DFT results

DFT-PBEsol predicts that half-Heusler RhSbTi has a softest optical mode frequency at q = 0 (negative if unstable) of 208.7 cm^-1, a ⟨ε_∞⟩ of 18.77, an isotropic average of the lattice thermal conductivity tensor at 300 K of 22.28 W/(m K), an average lattice thermal conductivity of the isotopically pure crystal at 300 K of 22.63 W/(m K), a polarization-averaged long-wavelength refractive index of 4.333 and a double refraction (n_e − n_o) of 0.000.
MACE-MPA-0 (machine-learned potential) predicts that AgNi2Co3 (P4/mmm) has a softest optical mode frequency at q = 0 (negative if unstable) of 74.54 cm^-1.
optB88-vdW gives Cr₃Ir (No. 223) a softest optical mode frequency at q = 0 (negative if unstable) of 86.50 cm^-1.
DFT (r2SCAN) gives AgIn₃Sb₂Te₂ (No. 115) ((001) plane strained biaxially by +2%) a softest optical mode frequency at q = 0 (negative if unstable) of 29.68 cm^-1.
DFT-PBEsol gives GaNiRuSi (No. 47) a softest optical mode frequency at q = 0 (negative if unstable) of 107.2 cm^-1.
PET-MAD-S 1.6+D3(BJ) (machine-learned potential) predicts that Br₆CaTh (No. 12) has a softest optical mode frequency at q = 0 (negative if unstable) of 29.51 cm^-1.
hybrid DFT (HSE06) predicts that BaPdZn₂ (No. 160) has a softest optical mode frequency at q = 0 (negative if unstable) of 46.26 cm^-1.
DFT (r2SCAN) gives Mg₂STe (No. 156) (under uniaxial strain of -2% in the [0001] direction) a softest optical mode frequency at q = 0 (negative if unstable) of 32.17 cm^-1.
DFT-PBEsol gives BiO₄Rb₂Sb (No. 5) (under uniaxial strain of +3% in the [100] direction) a softest optical mode frequency at q = 0 (negative if unstable) of 53.21 cm^-1, a ⟨ε_∞⟩ of 3.902 and a polarization-averaged long-wavelength refractive index of 1.975.
DFT-PBEsol predicts that BeZn2Se3 (Imm2) (on the lattice of BeZn2S3) has a softest optical mode frequency at q = 0 (negative if unstable) of 53.40 cm^-1, a ⟨ε_∞⟩ of 6.963 and a polarization-averaged long-wavelength refractive index of 2.639. In experiments on unstrained BeZn2Se3 (alloy, F-43m), the refractive index is 2.4187 (ellipsometry in the visible).
DFT (r2SCAN) predicts that Cd₇MgSSe₇ (No. 156) has a softest optical mode frequency at q = 0 (negative if unstable) of 17.68 cm^-1.
PET-OMAD-S (machine-learned potential) predicts that AlCuPt₂ (No. 65) has a softest optical mode frequency at q = 0 (negative if unstable) of 16.46 cm^-1.
DFT-PBEsol predicts that HfO₈TiZr₂ (No. 35) has a softest optical mode frequency at q = 0 (negative if unstable) of 79.40 cm^-1, an isotropic average of the lattice thermal conductivity tensor at 300 K of 5.508 W/(m K) and an average lattice thermal conductivity of the isotopically pure crystal at 300 K of 5.526 W/(m K).
PET-OMAD-S+D3(BJ) (machine-learned potential) predicts that MgHg2Zn3Te6 (P3m1) has a softest optical mode frequency at q = 0 (negative if unstable) of 12.59 cm^-1.
DFT (r2SCAN) gives AsGaIn₂P₂ (No. 119) a softest optical mode frequency at q = 0 (negative if unstable) of 55.01 cm^-1, an isotropic average of the lattice thermal conductivity tensor at 300 K of 22.77 W/(m K), a phonon thermal conductivity κ_ph in the plane normal to c at 300 K of 25.25 W/(m K) and an average lattice thermal conductivity of the isotopically pure crystal at 300 K of 22.99 W/(m K).
HSE06+D3 gives Hf₂S₃Se₃Zr (No. 156) (at 1 GPa) a softest optical mode frequency at q = 0 (negative if unstable) of 17.62 cm^-1.
DFT-PBEsol predicts that Hf2NbSi (P4/mmm) has a softest optical mode frequency at q = 0 (negative if unstable) of 102.3 cm^-1, an ab-plane electron-phonon resistivity at 300 K of 24.75 uOhm cm, a phonon-induced electrical resistivity in the c direction at 300 K of 48.22 uOhm cm, an electron-phonon coupling constant λ of 0.543 and an electron mean free path λ (300 K) of 4.464 nm.
PET-MAD-S 1.6+D3(BJ) (machine-learned potential) predicts that AlAs₆In₅ (No. 156) (under uniaxial strain of -0.75% in the [11̄00] direction) has a softest optical mode frequency at q = 0 (negative if unstable) of 28.91 cm^-1.
PET-OMat-S (machine-learned potential) predicts that Fe2CoIr6 (P-31m) (+4.5% biaxial strain in the (0001) plane, other dimensions held) has a softest optical mode frequency at q = 0 (negative if unstable) of 61.73 cm^-1.
DFT (r2SCAN) predicts that HfMoRhZr (No. 216) has a softest optical mode frequency at q = 0 (negative if unstable) of 151.5 cm^-1, an electron-phonon coupling constant λ of 0.287 and an electron mean free path λ (300 K) of 10.18 nm.
vdW-DF2 predicts that KN₂Ta (No. 122) has a softest optical mode frequency at q = 0 (negative if unstable) of 82.91 cm^-1.
DFT-PBEsol predicts that PdSn₂ (No. 225) has a softest optical mode frequency at q = 0 (negative if unstable) of 130.4 cm^-1.
DFT (r2SCAN) gives HfNb₂ (No. 63) a softest optical mode frequency at q = 0 (negative if unstable) of 63.29 cm^-1.
DFT-PBEsol predicts that Cd₂Mn₃Ti₆Tl (No. 65) has a softest optical mode frequency at q = 0 (negative if unstable) of 78.57 cm^-1.